First-principles data

hexagonal LiSe2V [P63/mmc, hexagonal] | r2SCAN+rVV10 | atomic volume: 17.6 Å^3/atom
orthorhombic CdP2 | r2SCAN+rVV10 | calculated bandgap: 1.59 eV; vs measured: CdP2 (phase not stated): band gap = 2.02 eV
ferruccite (BF4Na) [Cmcm, orthorhombic] | r2SCAN | atomic volume: 11.5 Å^3/atom; vs measured: volume = 12.11 Å³/atom (diffraction)
orthorhombic Ac2CaGe2Pt [Pnma, orthorhombic], without spin polarization | r2SCAN | formation enthalpy: -0.91 eV atom⁻¹
orthorhombic AlCuSSe [Pmc21, orthorhombic], (010) surface plane | r2SCAN+rVV10 | semilocal IP: 4.98 eV | semi-local DFT electron affinity (EA): 3.36 eV
cubic Ba2O6TeZn [Fm-3m, cubic] | r2SCAN+rVV10 | formation enthalpy: -2.29 eV atom⁻¹
CmAl4 [Imma] | r2SCAN | maximum magnetic moment on an individual atom: 6.89 μ_B | magnetisation μ_0M: 0.00 T | absolute DOS spin polarization at E_F: 0.0 % | ferromagnetic stabilization energy relative to the lowest competing magnetic order: -57 meV per magnetic atom
cubic O6ScY3 [Ia-3, cubic] | HSE06 | calculated bandgap: 5.37 eV
D023-Ga3Zr, (112) surface plane | r2SCAN | specific surface energy: 1.28 J/m^2
rhombohedral O3PaRb [R-3m, rhombohedral] | HSE06 | calculated bandgap: 4.62 eV
orthorhombic Ca2Li2O3 [Immm, orthorhombic] | r2SCAN | volumetric mass density: 2.82 g/cc | E_compound − E_competing phases: 312 meV per atom | cohesive energy (E_coh): 4.64 eV atom⁻¹
sulvanite-type Cu3NbTe4 | r2SCANh | calculated bandgap: 1.64 eV